First-principles data

Crystal  Space group  Case  Functional  Remark  Formation energy [eV/atom]  measured
Cs₂ZrBrI₅  I4mm  -  LDA  -  -1.69  -
Co-Ni-W compound CoNi₃W₈  Pm3̄m  -  SevenNet-0 (machine-learned potential)  -  0.53  -
molybdenum cobalt silicide (MoCoSi)  F4̄3m  -  PET-OMat-S (machine-learned potential)  -  -0.20  -
yttrium lead tin oxide (Y₂PbSnO₆)  R32  -  PBEsol  -  -2.32  -
PZT 50/50  Fm3̄m  -  AM05  doubtful: it includes the strain energy of another functional's geometry  -2.46  -
Mo2S3Se  P-3m1  -  PBE  doubtful: it includes the strain energy of another functional's geometry  -0.86  -
Cs4CdPb3Br12  Im-3m  -  PBEsol  -  -1.39  -
Sb₂Co₂Ga₂O₉  Pbam  -  PBE+U  -  -1.76  -
C3Si5  C2/c  -  PW91  doubtful: it includes the strain energy of another functional's geometry  0.13  -
GaSiN₂  P6₃/mmc  -  rev-vdW-DF2  doubtful: it includes the strain energy of another functional's geometry  0.03  -
LiCrSi₂O₆  C2/c  ferromagnetic  PBE  -  -2.48  -
Zr-Ta compound ZrTa  Pm3̄m  -  r²SCAN  -  0.25  -
HfTaCN  P4/mmm  -  PBEsol  -  -1.28  -
NaCl-type zirconium monoarsenide  -  -  PET-OMat-S (machine-learned potential)  -  -1.09  -
CuScAsCl  R3m  -  LDA  -  -0.77  -
PbSiBi₂  R3m  -  PET-MAD-S 1.6 (machine-learned potential)  -  0.34  -
M-yttrium tantalate  -  -  PBE  doubtful: it includes the strain energy of another functional's geometry  -3.34  formation enthalpy -3.571 eV/atom (powder, 298 K, oxide melt solution calorimetry)
Cu2SnHfO4  Cm  -  rev-vdW-DF2  -  -1.65  -
CoNiGeSi  Pm  -  MACE-MPA-0 (machine-learned potential)  -  -0.40  -
ScFeBC  P4mm  -  PBEsol  -  -0.24  -
praseodymium manganese carbide (PrMn₄C₄)  P4₂/n  -  PBE  -  -0.02  -
Ga4As3Sb  Pmm2  -  PBE  -  -0.28  -
ordered Ga₀.₂₅Al₀.₇₅N  Pmm2  -  r²SCAN  -  -1.27  -
Mg₂SnSiN₄  I4̄  -  WC  doubtful: it includes the strain energy of another functional's geometry  -0.84  -